Simulation summary

DFT-HSE06 predicts that beta-MgMoO4 has a calculated electronic band gap of 5.39 eV. As measured, it has an optical gap of 4.97 eV (the energy at which the edge's Urbach tails converge, from 100 to 500 K, by optical absorption, on a single crystal). optB88-vdW predicts that pyrope garnet Mg3Al2Si3O12 has a calculated electronic band gap of 5.19 eV. In experiments on it, the band gap is 8.7 eV (pyrope, 300 K, normal-incidence specular reflectance). DFT-HSE06 predicts that CeWO4Cl (space group No. 7) (geometry: r2SCAN+U) has a calculated electronic band gap of 2.89 eV. HSE06 with spin-orbit coupling gives NbBr5 (space group P-1) (on the r2SCAN+rVV10 structure) a calculated electronic band gap of 2.27 eV. Experimentally, NbBr5 (phase not stated) has a band gap of 2.0 eV. revPBE+D3 predicts that Rb5Li6B11O22 (space group C2) has a calculated electronic band gap of 4.68 eV. G0W0 from r2SCAN predicts that chalcopyrite MnGeAs2 (r2SCAN-optimized structure) has a calculated electronic band gap of 1.55 eV. mTASK gives YCd4O(BO3)3 (space group No. 8) (r2SCAN-optimized structure) a calculated electronic band gap of 3.97 eV. vdW-DF2 gives Cr (space group Im-3m) a calculated electronic band gap of 0.00 eV. In the lab, it shows a band gap of 0 eV (a metal, no gap). PBE0 gives orthoferrite SmFeO3 (space group No. 62) (geometry: r2SCAN+U) (remark: 4f levels left out) a calculated electronic band gap of 4.39 eV. In experiments on it, the optical gap is 2.06 eV. MS2 gives α-MoO3 (space group No. 62) a calculated electronic band gap of 2.16 eV. In the lab, it shows a band gap of 2.9 eV. r2SCANh gives orthorhombic GeS a calculated electronic band gap of 1.79 eV. Experiment gives it a band gap of 1.59 eV (single crystal, room-temperature absorption). MS2 gives ZnWO4 (space group P2/c) a calculated electronic band gap of 3.03 eV.